Simulation summary

formula  symmetry  system  method  remark  computed E_gap [eV]  lab value
Au₂Ga₂Sb (gold gallium antimonide)  P6₃/mmc, hexagonal  (0001) surface plane, 19.2 Å film  DFT (PBEsol)  -  0.00  -
Cd2Au2InSn  P-4m2  -  HSE06 hybrid DFT  -  0.00  -
Ti-Rh compound Ti₂Rh₃  I4/mmm, tetragonal  (0 0 1) surface plane, 22.4 Å film  HSE06 hybrid DFT  -  0.00  -
ZrIr2  I41/amd  (001) surface, 12.3 Å film  r2SCAN meta-GGA  -  0.00  bulk ZrIr2 (Fd-3m): band gap 0 eV (a metal, no gap)
Ta-Rh-Ga compound TaRh₅Ga₄  P4/mmm, tetragonal  (1 1 0) surface plane, 6.2 Å film  HSE06 hybrid DFT  -  0.00  -
Ca₂Ni₃O₈ (calcium nickel oxide)  C2/m, monoclinic  (1 1 0) surface plane, 15.0 Å film  HSEsol  -  2.01  -
Ni-In compound Ni₃In₄  C2/m, monoclinic  (1 1 0) surface plane, 3.9 Å film  r2SCAN meta-GGA  -  0.00  -
CaY₂O₂ (calcium yttrium oxide)  I4/mmm, tetragonal  (1 0 0) surface plane, 9.7 Å film  HSE06 hybrid DFT  -  0.00  -
YbRu2Ge2  I4/mmm  (100) surface, 8.4 Å film  r2SCAN+SOC  -  0.00  -
C₅OTi₆ (0 1 0)  C2/m, monoclinic  9.1 Å film  DFT (PBEsol)  -  0.00  -
SrCo₃Rh₂P₂ (strontium cobalt rhodium phosphide)  Cm, monoclinic  -  DFT (PBEsol)  -  0.00  -
BaSrCdAs2  Cmc21  (100) surface, 4.5 Å film  HSE06 hybrid DFT  -  1.36  -
Ni-Sn compound NiSn  P6/mmm, hexagonal  (101̄1) surface plane, 8.3 Å film  HSE06 hybrid DFT  -  0.00  -
Zr₃RuO (zirconium ruthenium oxide)  Cmcm, orthorhombic  (1 1 0) surface plane, 6.3 Å film  HSE06 hybrid DFT  -  0.00  -
BaISbSr  R3m, rhombohedral  -  GLLB-SC  -  2.59  -
La-In compound La₃In₂  -  (010) thin film, about 7 Å thick, with Ga for the outermost In  DFT (PBEsol)  -  0.00  -
ZrAuZn2  F-43m  (110) surface, 11.4 Å film  MS-B86bl  -  0.00  -
Ti₄AuInC₂ (titanium gold indium carbide)  P6̄m2, hexagonal  -  r2SCAN+SOC  -  0.00  -
La2PtPd2  Immm  (010) surface, 13.3 Å film  HSE06 hybrid DFT  -  0.00  -
Au6In2Sn  C2/m  (100) surface, 6.5 Å film  HSE06 hybrid DFT  -  0.00  -
lithium orthoniobate (Li₃NbO₄)  I4/mmm, tetragonal  (1 0 0) surface plane, 6.1 Å film  HSE06 hybrid DFT  -  3.28  -
Cl₂HRb₃ (112̄0)  P3̄m1, trigonal  9.0 Å film  HSE12  -  3.85  -
HfCo₂P₂ (hafnium cobalt phosphide)  P3̄m1, trigonal  (112̄0) surface plane, 12.7 Å film  DFT (PBEsol)  -  0.00  -
Sr-Mg-La-In compound SrMgLaIn  P4mm, tetragonal  (1 1 0) surface plane, 5.6 Å film  DFT (PBEsol)  -  0.00  -
KInIBr2  P1  -  SCAN+rVV10  -  1.51  -
LiAuS₂ (lithium gold sulfide)  C2/m, monoclinic  (1 0 0) surface plane, 16.8 Å film  HSE06 hybrid DFT  doubtful: two programs disagree under PBEsol  1.01  -
SrMgAu  Pnma  -  BEEF-vdW  -  0.00  -
Na-Li-Ca-Bi compound Na₂Li₂CaBi₂  R3̄m, rhombohedral  (112̄0) surface plane, 9.9 Å film  HSE12  -  1.18  -
SrMgZn₂Ge₂ (strontium magnesium zinc germanide)  -  (112̄0) thin film, about 9 Å thick (on the ordered crystal's own axes), with Cd for the outermost Zn  MS1  -  0.00  -
Au-Ag compound Au₅Ag₄  I4/mmm, tetragonal  (1 0 0) surface plane, 13.0 Å film  HSE06 hybrid DFT  -  0.00  -
Pt-Zn compound Pt₃Zn₂  P4/mmm, tetragonal  -  HSE06 hybrid DFT  -  0.00  -
radium telluride (RaTe)  Fm3̄m, cubic  -  r2SCAN meta-GGA  -  2.25  -